Q: What does WC give for WTiPd₄ in P4/mmm?
A: The average DOS within approximately ±0.2 eV of the Fermi level is 0.826 states/eV per atom.

Q: What does r2SCAN give for RbScTeSe in P1?
A: The static relative permittivity is 14.3.

Task: estimate the HSE06 result for Ti₂Al₅Ag in Amm2.
Answer: calculated E_gap 0.00 eV

Task: estimate the PBEsol result for CaH₄O₂BrCl in Cm.
Answer: direction-averaged hole mass mh (harmonic mean) 1.710 m_0

Task: estimate the PET-OMAD-S (machine-learned potential) result for wurtzite ZnS.
Answer: average volume per atom 19.2 Å³ per atom
In experiments on it, the volume is 19.81 Å³/atom (diffraction).

Task: estimate the r2SCAN+SOC result for Be₃Mg₃S₅Te in P3m1.
Answer: formation enthalpy -1.22 eV per atom

Task: estimate the MS-B86bl result for Ba₅Te₃SSe in Cm (+5.4% [001]/[010] shear strain).
Answer: calculated E_gap 1.91 eV

Task: estimate the HSE06 result for La2Fe2Al2C in C2/m (+0.8% biaxial strain in the (001) plane).
Answer: average DOS within approximately ±0.2 eV of the Fermi level 0.338 states/eV per atom, total energy per atom referenced to zero strain 1.262 meV atom⁻¹ and mean biaxial stress (tension positive) 1.244 GPa